Calculated properties

According to HSE12, Au₅In [#10] has a volume of 18.1 A^3/atom.

According to DFT (PBEsol), Al₅CuMn₂ [#38] has a volume of 13.5 A^3/atom.

At the PET-OMat-S (machine-learned potential) level, Ag₃La₄Rh [#25] (-0.75% biaxial strain in the (100) plane) shows a volume of 27.7 A^3/atom.

According to DFT (PBEsol), OsP [#62] has a volume of 13.9 A^3/atom.

At the DFT (PBEsol) level, Pd₂Ta₅ [#139] (+2.4% uniaxial strain along [100]) shows a volume of 16.8 A^3/atom.

According to DFT (r2SCAN), Sc2MnAgC [P4/mmm] has a volume of 16.4 A^3/atom.

At the PET-OMat-S (machine-learned potential) level, CuFe₂Zr₃ [#65] shows a volume of 16.4 A^3/atom.

At the DFT (PBEsol) level, KAg2BiCl6 [R-3] shows a volume of 30.0 A^3/atom.

According to vdW-DF2, CuS₂Tl [#115] has a volume of 26.0 A^3/atom. Measurements on CuS2Tl (I-42d) find a volume of 21.87 Å³/atom (diffraction).

At the DFT (PBEsol) level, C₂HfN₂Ti₃ [#47] shows a volume of 10.2 A^3/atom.

At the PET-OMat-S (machine-learned potential) level, Cd₆S₅Te [#146] shows a volume of 27.7 A^3/atom.

According to PET-MAD-S 1.6 (machine-learned potential), Au3AgBi2In2 [Fmmm] (remark: doubtful: it relaxed to a cell whose proportions differ from the given one's by over 8%) has a volume of 22.8 A^3/atom.

At the hybrid DFT (HSE06) level, In2BiSe [R-3m] shows a volume of 27.6 A^3/atom.

According to r2SCAN+D3(BJ), C₃H₃BrO₂ [#36] (at 2 GPa) has a volume of 10.5 A^3/atom. When C3H3BrO2 (Cmc21) at ambient pressure is measured, the volume is 12.01 Å³/atom (100 K, diffraction).

According to r2SCAN+SOC, La₂O₅Si [#15] (-1.5% biaxial strain in the (001) plane) has a volume of 15.9 A^3/atom.

According to r2SCAN+D3(BJ), MoNb₂S₈Ta [#25] (at 1 GPa) has a volume of 18.7 A^3/atom.

At the DFT (r2SCAN) level, LiO₅PV [#12] shows a volume of 13.1 A^3/atom.

At the DFT (r2SCAN) level, IrSb [P63/mmc] shows a volume of 19.5 A^3/atom.

According to HSE03, HfMn2Cu3 [P4/mmm] (remark: doubtful: it relaxed to a cell whose proportions differ from the given one's by over 8%) has a volume of 15.4 A^3/atom.

At the DFT (r2SCAN) level, C₂CoNi₄RhZn₂ [#139] shows a volume of 10.8 A^3/atom.

At the rev-vdW-DF2 level, PbSeSnTe [#129] (-0.75% biaxial strain in the (001) plane) shows a volume of 30.3 A^3/atom.

According to DFT (r2SCAN), GaSnBi [I4mm] has a volume of 25.8 A^3/atom.

According to rev-vdW-DF2, MnTe₄Ti [#12] (+0.8% biaxial strain in the (100) plane) has a volume of 26.1 A^3/atom.

According to PET-MAD-S 1.6 (machine-learned potential), Ag₂O₆PV [#12] has a volume of 12.3 A^3/atom. Experimentally, it has a volume of 12.33 Å³/atom (diffraction).

At the DFT (PBEsol) level, PbPd₆Sb [#12] (C2/m order) shows a volume of 16.2 A^3/atom.

At the SevenNet-l3i5 (machine-learned potential) level, CaO₃Zr [#38] shows a volume of 14.7 A^3/atom. When CaO3Zr (Pm-3m) is measured, the volume is 12.99 Å³/atom (diffraction).

At the DFT-LDA level, Ni5Si [P-62m] shows a volume of 10.1 A^3/atom.

At the Stillinger-Weber (force field) level, Cd₅Hg₃S₇Se [#156] shows a volume of 25.3 A^3/atom.

At the DFT (PBEsol) level, NaGaCr2O8 [C2/m] (+3.6% biaxial strain in the (100) plane) shows a volume of 14.0 A^3/atom.

At the PET-OMat-S (machine-learned potential) level, Ag₂MgSeSnTe₃ [#8] (Cm order with 50% unlike pairs) shows a volume of 32.8 A^3/atom.

According to r2SCAN+D3(BJ)-ATM, Ag₂AuRbSe₂ [#12] has a volume of 29.2 A^3/atom.

At the DFT (r2SCAN) level, Cl₆GaRu [#148] (-1.5% biaxial strain in the (0001) plane) shows a volume of 20.4 A^3/atom.